DFT results

According to HSE03, Ti₂Pt₂GeSi(112̄0) [R3m, #160] (8.3 Å film) (remark: doubtful: the step to a band edge, which was taken from another method's bands, may not hold here) has an ionisation energy of 4.3 eV.
At the PW91 level, Lu₂Si₂O₇(110) [C2/m, #12] (15.9 Å film) shows an E_vac − E_CBM of 2.3 eV.
At the DFT-PBE level, a (111) film of In (about 8 Å thick, with Au for the outermost In) (remark: doubtful) shows a density of states within about 0.2 eV of the Fermi energy of 0.459 states/eV per atom.
According to SCAN, zinc-blende BP(110) [F4̄3m, #216] (4.8 Å film) has a calculated electronic band gap of 0.0 eV. In experiments on bulk BP (adamantine, F-43m), the band gap is 2.0 eV (300 K).
According to WC, a neutral O interstitial in stishovite (SiO2) [P42/mnm] (24-atom cell) has a calculated largest eigenvalue gap in the neighborhood of the Fermi level of 4.890 eV and a calculated energy gap between occupied and unoccupied states of 4.890 eV. In experiments on undoped SiO2 (P42/mnm), the optical gap is 8.75 eV (single crystal, 290 K, optical absorption threshold).
At the SevenNet-0 (machine-learned potential) level, MgZnSnGeO₆ [R3, #146] shows a bulk elastic modulus of 141 GPa.
At the PET-OMat-S (machine-learned potential) level, the neutral silicon vacancy in Hf₃Si₃N₈ [R3, #146] (28-atom cell, from the pure elements) shows a defect formation enthalpy ΔHf of 7.5 eV.
According to DFT-PBE, CdPb3Se4 [Pm-3m] (remark: doubtful) has a density of states within about 0.4 eV of the Fermi energy of 0.117 states/eV per atom.
At the DFT-PBE level, Ru₅Ni [Pmn2₁, #31] shows a Debye temperature derived from elastic moduli of 500.9 K.
According to DFT-r2SCAN, the (110) surface of MoReS2Te2 [Imm2] (10.1 Å film) (remark: doubtful: it includes the strain energy of another functional's geometry) has a surface energy per unit area of 0.5 J m⁻².
At the DFT (LDA) level, Si3GeO8 [P3m1] (remark: doubtful: the cell and its end members may not have kept one structure) shows an energy relative to the composition-weighted average of SiO₂ and GeO₂ in their P63/mmc forms of 13.67 meV/atom.
According to MACE-MPA-0 (machine-learned potential), neutral antisite selenium on the sulfur sublattice (site 2 of 2) in W₃MoS₂Se₆ [Cm, #8] (24-atom cell, from the pure elements) (remark: doubtful: it includes the strain energy of another functional's geometry) has a defect formation enthalpy ΔHf of 0.4 eV.
According to DFT-r2SCAN, CrNb₂CN₂ [Imm2, #44] has a heat of formation of -0.9 eV/atom.
At the DFT-PBE level, the neutral oxygen vacancy (next to 1 Hf and 2 Sn) in HfSnO₄ [Cmmm, #65] (24-atom cell, from the pure elements) shows a defect formation enthalpy ΔHf of 4.2 eV.
At the DFT-PBE level, a two-dimensional (2D) nanosheet of W₃Te₂S₄ (remark: doubtful: it includes the strain energy of another functional's geometry) shows a ΔE_mix vs. isostructural 2D WTe₂ and 2D WS₂ of 7.764 meV/atom.
At the DFT-PBEsol level, PtNi [C2/m, #12] shows a density of states within about 0.4 eV of the Fermi energy of 1.510 states/eV per atom, a DOS spin polarization near EF of -39.65 % and a maximum site-projected spin moment of 0.715 Bohr magnetons. In experiments on Ni0.5Pt0.5 (alloy, Fm-3m), the ordered moment is 0.28 μB (for Ni, magnetic diffuse neutron scattering).
According to DFT-r2SCAN, the (100) surface of PtPdSi [I-4m2] (8.1 Å film) has an average distance from each atom to its closest neighbor of 2.421 Å, an extent of the slab's atomic coordinates along the surface normal of 6.050 Å and a min. internuclear distance of 2.403 Å.
According to DFT-r2SCAN, La₂Sn [P6₃/mmc, #194] (remark: doubtful) has a density of states within about 0.4 eV of the Fermi energy of 1.311 states/eV per atom.
At the rev-vdW-DF2 level, a two-dimensional (2D) nanosheet of 2H-WS₂ [P6₃/mmc, #194] (3 layers) shows an ionisation energy of 5.4 eV. In experiments on WS2 (R3m), the ionisation energy is 5.74 eV (film, 1 layer).
According to DFT-r2SCAN, ZrSiC₂(101̄0) [P6₃mc, #186] (5.7 Å film) has an ionisation energy of 2.9 eV.
At the DFT (LDA) level, the (111) surface of antifluorite Li2Se [Fm-3m] (6.9 Å film) shows a surface energy per unit area of 0.4 J m⁻².
At the DFT-PBEsol level, Hf₃ZrS₈ [P1, #1] (remark: doubtful) shows an average high-frequency dielectric constant of 12.42 and an isotropically averaged refractive index n(λ → ∞) of 3.524.
At the DFT-r2SCAN level, SnGe2Si3N8 [Pm] shows a heat of formation of -0.6 eV/atom.
At the DFT-PBEsol level, Pt2Mo-type MoNi₂(110) (6.3 Å film) shows a surface energy per unit area of 2.6 J m⁻².
At the DFT-PBE level, the (010) surface of InAlN2 [Pmc21] (17.4 Å film) shows an ionisation energy of 5.1 eV.
At the DFT (LDA) level, the (10-10) surface of wurtzite ZnO [P63mc] (8.4 Å film) shows a calculated minimum direct band gap of 1.008 eV. In experiments on bulk ZnO (wurtzite, P63mc), the band gap is 3.2 eV.
At the r2SCAN+D3(BJ) level, Zn₄Se₂STe [Pm, #6] shows a calculated electronic band gap of 1.4 eV.
At the TPSS level, Cs2PbCdBr3Cl3 [Pmmm] shows a calculated electronic band gap of 1.2 eV.
According to DFT-PBEsol, HfTi₅N₆ [C2/m, #12] has a unit-cell edge length a of 15.64 Å, a b of 3.015 Å and a length of lattice vector c of 5.223 Å.
At the DFT-r2SCAN level, a (001) film of Cr (about 10 Å thick) (remark: doubtful) shows a WF of 4.0 eV.
At the SCAN level, LiGaO₂(100) [Pna2₁, #33] (8.1 Å film) shows an ionisation energy of 5.9 eV.
At the DFT (LDA) level, the (111) surface of cubic Ag2O [Pn-3m] (5.4 Å film) shows an E_vac − E_CBM of 5.0 eV.